Simulation summary

hybrid DFT (HSE06) predicts that FeCrO2(OH)2 [R3m] has a calculated Eg^dir of 3.34 eV.

HSE06+D3 gives carbon diselenide [No. 64] a calculated Eg^dir of 2.76 eV, a calculated density of 3.40 g/cm^3 and an energy relative to the most stable decomposition products of 796 meV atom⁻¹.

hybrid DFT (HSE06) gives InHgCsSe3 [No. 15] a calculated Eg^dir of 1.87 eV.

hybrid DFT (HSE06) gives Rb4Ga4Ge19 [P-43n] a calculated Eg^dir of 1.22 eV.

hybrid DFT (HSE06) predicts that lithium vanadium disulfide [No. 160] has a calculated Eg^dir of 1.63 eV.

hybrid DFT (HSE06) predicts that MoMg3As2S2 [No. 194] has a calculated Eg^dir of 1.12 eV.

Experiment gives AlTaO4 (alumotantite, Pbcn) a density of 7.47 g/cm³. hybrid DFT (HSE06) gives aluminum tantalate [No. 109] a calculated Eg^dir of 4.35 eV, a calculated energy gap including spin-orbit interaction of 4.34 eV, a calculated density of 7.32 g/cm^3 and an energy relative to the most stable decomposition products of 52 meV atom⁻¹.

r2SCANh predicts that TiGaCdLaO6 [No. 7] has a calculated Eg^dir of 4.57 eV, a calculated energy gap including spin-orbit interaction of 4.51 eV, a calculated density of 6.80 g/cm^3 and an energy relative to the most stable decomposition products of 33 meV atom⁻¹.

Measurements on CuYO2 (phase not stated) find an optical gap of 3.5 eV. hybrid DFT (HSE06) predicts that delafossite CuYO2 [No. 166] has a calculated Eg^dir of 4.01 eV and a calculated energy gap including spin-orbit interaction of 3.90 eV.

hybrid DFT (HSE06) gives RaNaH3 [No. 74] a calculated Eg^dir of 3.24 eV.

hybrid DFT (HSE06) gives Si5C2N4 [No. 36] a calculated Eg^dir of 3.34 eV, a calculated density of 3.17 g/cm^3 and an energy relative to the most stable decomposition products of 97 meV atom⁻¹.

In experiments on Be3P2 (Ia-3), the density is 2.25 g/cm³ (α). hybrid DFT (HSE06) gives beryllium phosphide [No. 206] a calculated Eg^dir of 1.46 eV, a calculated density of 2.25 g/cm^3 and an energy relative to the most stable decomposition products of 30 meV atom⁻¹.

hybrid DFT (HSE06) gives SnScSbO6 [No. 65] a calculated Eg^dir of 3.15 eV.

hybrid DFT (HSE06) gives LiAl3N2O2F12 [R-3m] a calculated Eg^dir of 4.60 eV.

Experimentally, CaF2 (Fm-3m) has a smallest direct gap of 12.1 eV (far-UV reflectance). hybrid DFT (HSE06) predicts that Ni2In-type calcium fluoride has a calculated Eg^dir of 8.32 eV.

hybrid DFT (HSE06) predicts that 3R-RhCuO2 has a calculated Eg^dir of 3.01 eV.

hybrid DFT (HSE06) predicts that barite-type calcium sulfate has a calculated Eg^dir of 8.32 eV.

hybrid DFT (HSE06) gives Sn2Zn3K2Sb6 [No. 217] a calculated Eg^dir of 0.90 eV.

hybrid DFT (HSE06) gives CdBeAs4 [No. 22] a calculated Eg^dir of 1.85 eV.

Experiment gives SiS2 (Ibam) a density of 2020 kg/m³, or 2.02 g/cm³ (298 K). hybrid DFT (HSE06) gives SiS2 [P42/mcm] a calculated Eg^dir of 4.89 eV, a calculated density of 1.46 g/cm^3 and an energy relative to the most stable decomposition products of -441 meV atom⁻¹.

r2SCANh predicts that Ge2Nb4O11S [No. 7] has a calculated Eg^dir of 1.80 eV and a calculated density of 4.99 g/cm^3.

r2SCAN0 predicts that lanthanum arsenate [No. 180] has a calculated Eg^dir of 7.57 eV, a calculated density of 4.40 g/cm^3 and an energy relative to the most stable decomposition products of 47 meV atom⁻¹.

B3LYP predicts that AlLi2BTe4 [No. 7] has a calculated Eg^dir of 3.28 eV, a calculated energy gap including spin-orbit interaction of 2.77 eV and a calculated density of 4.18 g/cm^3.

hybrid DFT (HSE06) gives HgAs2 [No. 96] a calculated Eg^dir of 0.86 eV.

hybrid DFT (HSE06) gives Ra6TmAcB6O18 [No. 148] (remark: 4f levels left out) a calculated Eg^dir of 5.66 eV and a calculated energy gap including spin-orbit interaction of 5.56 eV.

hybrid DFT (HSE06) predicts that Cd3HgSe4 [No. 121] has a calculated Eg^dir of 1.08 eV.

hybrid DFT (HSE06) predicts that SnPbS2 [No. 160] has a calculated Eg^dir of 0.48 eV.

hybrid DFT (HSE06) predicts that SbAsO4 [P21/m] has a calculated Eg^dir of 4.91 eV and a calculated energy gap including spin-orbit interaction of 4.65 eV.

hybrid DFT (HSE06) gives Bi3LuO6 [No. 14] a calculated Eg^dir of 3.47 eV.

hybrid DFT (HSE06) gives BaMg2Bi2 [P-3m1] a calculated Eg^dir of 1.06 eV.

r2SCANh gives CdSn3GeTe4Se [P3m1] a calculated Eg^dir of 0.51 eV and a calculated density of 5.96 g/cm^3.

DFT (r2SCAN) gives GaBeAsTe [No. 160] a calculated Eg^dir of 1.29 eV.